sX-LDA run on ordered GeSe0.5Te0.5, two-dimensional crystal (remark: doubtful) finished: electron affinity = 3.6 eV
PBEsol+SOC run on TaPt3 [Fm-3m], lattice parameters set to TaCu3 values finished: D(E) averaged from about 0.2 eV below to about 0.2 eV above EF = 0.597 states/eV per atom, mean Fermi velocity ⟨vF⟩ = 4.565 10⁵ m/s
r²SCAN run on BiTe (bismuth monotelluride) [F-43m] finished: average volume per atom = 46 A^3/atom; vs expt.: BiTe (P-3m1): volume 33.89 Å³/atom (diffraction)
r²SCAN run on Pb3CdSe2Te2 [R-3m] finished: hole effective mass (harmonic mean over directions) = 0.341 mₑ
HSE06 run on Eu2Zn7Al [P-4m2], uniaxially strained by +1% along [110] (remark: doubtful) finished: D(E) averaged from about 0.2 eV below to about 0.2 eV above EF = 0.465 states/eV per atom
PBEsol run on Ni4Ag5 [I4/mmm] finished: D(E) averaged from about 0.2 eV below to about 0.2 eV above EF = 0.955 states/eV per atom, spin polarization near the Fermi level = -51.66 %, Hill shear modulus = 50.43 GPa, modulus of elasticity (Hill average) = 135.9 GPa, C11 = 220.1 GPa, C12 = 87.66 GPa
r²SCAN run on Ga4Y3N7 [R3m] finished: formation energy per atom = -0.8 eV/atom
r²SCAN run on TiTaO4 [I-4m2] finished: net spin moment = 0.1 μ_B/atom
PBEsol run on Ti3TaNb2GeSi2 [Imm2] finished: formation energy per atom = -0.7 eV/atom
PET-OMat-S (machine-learned potential) run on PdAuAg2Sn6 [P2] (remark: doubtful: it relaxed to a cell whose proportions differ from the given one's by over 8%; without LO-TO splitting) finished: highest phonon wavenumber at q = 0 (without LO–TO splitting) = 160 1/cm
HSE06 run on MnCuNi2Al4 [P4/mmm] finished: net spin moment = 0.4 μ_B/atom
r²SCAN+rVV10 run on β-silicon nitride, uniaxially strained by -2.4% along [0001] finished: average volume per atom = 10 A^3/atom; vs expt.: unstrained Si3N4 (P63/m): volume 10.40 Å³/atom (295 K, diffraction)
HSE03 run on Zr3MoC4 [R-3m] finished: D(E) averaged from about 0.2 eV below to about 0.2 eV above EF = 0.190 states/eV per atom
r²SCAN run on Zr5Al3 [I4/mcm] (remark: doubtful: the average over energy may be far from the value at the Fermi level itself, and can even change the other way) finished: D(E) averaged from about 0.4 eV below to about 0.4 eV above EF = 1.025 states/eV per atom
r²SCAN run on Ta5Al [Cmmm], uniaxially strained by +0.75% along [010] finished: unit-cell edge length a = 4.518 Å, lattice parameter b = 13.73 Å, c lattice constant = 3.430 Å, density ρ = 14.55 g/cm^3, average nearest-neighbour interatomic distance = 2.818 Å, distance from tantalum to the closest atom in its first coordination shell = 2.798 Å
TASK run on In2Al5Sb6As [R3m] finished: hole effective mass (harmonic mean over directions) = 0.210 mₑ, 50th-percentile optical transition energy = 4.638 eV
r²SCAN+D3(BJ) run on HfTaW6S12Se4 [Imm2] finished: D(E) averaged from about 0.4 eV below to about 0.4 eV above EF = 0.170 states/eV per atom
r²SCAN+SOC run on CoNiAgSb4 [C2/m] finished: D(E) averaged from about 0.4 eV below to about 0.4 eV above EF = 0.511 states/eV per atom
PBEsol+SOC run on cubic cobalt monoxide [Fm-3m], (110) in-plane biaxial strain of +0.8% (remark: not the ground state) finished: net spin moment = 1.3 μ_B/atom
PBEsol run on Os2Au5Si [Pbam] finished: formation energy per atom = 0.3 eV/atom
HSE06 run on InGaMgSe4 [R3m] finished: calculated VBM–CBM gap = 0.5 eV
HISS run on rhombohedral BFO, (11-20) in-plane biaxial strain of -1% finished: net spin moment = 0.0 μ_B/atom; vs expt.: BiFeO3 (perovskite): saturation moment per atom 0.01 μB (in a saturating field, 5 K, weak ferromagnetism of canted antiferromagnet, epitaxial film, SQUID magnetometry)
PET-MAD-S 1.6 (machine-learned potential) run on CdHgSTe [P3m1], (11-20) in-plane biaxial strain of +1% (remark: without LO-TO splitting) finished: highest phonon wavenumber at q = 0 (without LO–TO splitting) = 233 1/cm
HSE06 run on Mg2Hg2S3Se [Cmm2] finished: average volume per atom = 25 A^3/atom
MS1 run on SrAu3Ni2 [P6/mmm] finished: spin polarization near the Fermi level = -50.90 %, highest spin moment of any atom = 0.370 Bohr magnetons
BEEF-vdW run on CsCuSe [P6_3/mmc], lattice parameters set to TlCuSe values finished: C33 = 82.09 GPa, C44 = 32.63 GPa, VRH Poisson's ratio = 0.286, longitudinal wave velocity of the polycrystalline aggregate = 4.087 km/s, isotropic aggregate VS = 2.238 km/s, Debye temperature from elastic constants = 252.2 K
r²SCAN run on K2TeI6 [I4/m] finished: hole effective mass (harmonic mean over directions) = 0.830 mₑ
BLYP run on CaGe2P2 [R-3m], (0001) in-plane biaxial strain of +1.6% finished: D(E) averaged from about 0.2 eV below to about 0.2 eV above EF = 0.055 states/eV per atom
r²SCAN run on Mg2Y2Rh4SnSi3 [P-1], 42% unlike-species pairs, P-1 ordering finished: formation energy per atom = -0.9 eV/atom
r²SCAN+rVV10 run on mitrofanovite Pt3Te4 finished: D(E) averaged from about 0.2 eV below to about 0.2 eV above EF = 0.307 states/eV per atom
HSE06 run on Sc2CuO4 [I4/mmm] finished: average volume per atom = 11 A^3/atom
PBEsol run on Sr3TiFe2O9 [P4/mmm], -1.6% uniaxial strain along [110] finished: D(E) averaged from about 0.4 eV below to about 0.4 eV above EF = 0.200 states/eV per atom, spin polarization near the Fermi level = -31.36 %, highest spin moment of any atom = 2.663 Bohr magnetons, elastic strain energy = 2.627 meV per atom, uniaxial stress (tension positive) = -4.507 GPa